## AsGa3N2Sb2 (No. 8)
SCAN results
remark: doubtful: it includes the strain energy of another functional's geometry
formation energy: -0.02 eV/atom

## ZnSnN2 (P3m1)
MACE-MPA-0 (machine-learned potential) results
formation energy: 0.09 eV/atom

## SnSi4C3Ge2 (P3m1)
r2SCAN meta-GGA results
remark: doubtful: it includes the strain energy of another functional's geometry
formation energy: 0.36 eV/atom

## CaHfH6 (No. 12)
RPBE results
formation energy: -0.34 eV/atom

## ordered YSc1.5In0.5N3 (No. 8)
GGA-PBE results
formation energy: -1.44 eV/atom

## Al3P2As (No. 119)
MS2 results
remark: doubtful: it includes the strain energy of another functional's geometry
formation energy: -0.71 eV/atom

## LiCdAsO4 (I-4)
GGA-PBE results
formation energy: -1.49 eV/atom

## BaCoAgIn2 (I4mm)
SevenNet-0 (machine-learned potential) results
formation energy: -0.10 eV/atom

## SnGe3Se4 (Cm)
SevenNet-l3i5 (machine-learned potential) results
formation energy: -0.28 eV/atom

## La2CdSi (No. 38)
GGA-PBE results
formation energy: -0.46 eV/atom

## Hf2W3N5 (No. 139)
GGA-PBE results
formation energy: -0.59 eV/atom

## La5Pb3 (No. 193)
SCAN results
remark: doubtful: it includes the strain energy of another functional's geometry
formation energy: -0.78 eV/atom
measured: formation enthalpy -577 kJ/mol (300 K, direct isoperibol calorimetry)

## rock-salt TiN (Fm-3m)
DFT-LDA results
formation energy: -2.18 eV/atom
measured: formation enthalpy -336 kJ/mol (NaCl type, 298 K)

## MgAgCoF6 (No. 163)
PBE+U results
formation energy: -2.47 eV/atom

## TiSnSe2Te2, sheet
r2SCAN meta-GGA results
formation energy: -0.62 eV/atom

## BaLiTeF (No. 129)
PET-MAD-S 1.6+D3(BJ) (machine-learned potential) results
formation energy: -2.66 eV/atom

## SnMgSe2 (P4mm)
rev-vdW-DF2 results
formation energy: -0.60 eV/atom

## ordered SnS0.5Se0.5 (No. 166)
GGA-PBEsol results
remark: doubtful: it includes the strain energy of another functional's geometry
formation energy: -0.45 eV/atom

## ZrTiVSi3 (No. 38)
GGA-PBE results
remark: doubtful: it includes the strain energy of another functional's geometry
formation energy: -0.55 eV/atom

## Ca2FeNbO6 (No. 123)
LAK results
remark: doubtful: it includes the strain energy of another functional's geometry
formation energy: -2.75 eV/atom

## NdFe4Ga8 (No. 139)
GGA-PBE results
formation energy: -0.27 eV/atom

## Ca2Y2CAs2 (P-6m2)
AM05 results
remark: doubtful: it includes the strain energy of another functional's geometry
formation energy: -0.59 eV/atom

## Ti4Rh5Ni (No. 123)
MACE-MPA-0 (machine-learned potential) results
formation energy: -0.66 eV/atom

## RuCuAl2 (No. 99)
MACE-MPA-0 (machine-learned potential) results
formation energy: -0.50 eV/atom

## KScAg4O4 (No. 119)
DFT-LDA results
remark: doubtful: it includes the strain energy of another functional's geometry
formation energy: -1.06 eV/atom

## ordered PbZr0.5Ti0.5O3 (No. 25)
r2SCAN meta-GGA results
remark: doubtful: it includes the strain energy of another functional's geometry
formation energy: -2.66 eV/atom

## ordered Ga0.875Al0.125P0.375As0.625 (No. 8)
r2SCAN meta-GGA results
remark: doubtful: it includes the strain energy of another functional's geometry
formation energy: -0.49 eV/atom

## SnReTe4 (No. 187)
SCAN results
remark: doubtful: it includes the strain energy of another functional's geometry
formation energy: 0.20 eV/atom

## Ga3AlIn2N6 (No. 157)
PW91 results
remark: doubtful: it includes the strain energy of another functional's geometry
formation energy: -0.55 eV/atom

## Y2Se2Te (No. 119)
PET-MAD-S 1.6+D3(BJ) (machine-learned potential) results
formation energy: -1.79 eV/atom

## TiSi7C8 (P3m1)
r2SCAN meta-GGA results
formation energy: -0.32 eV/atom

## CuSc (No. 63)
GGA-PBEsol results
formation energy: -0.23 eV/atom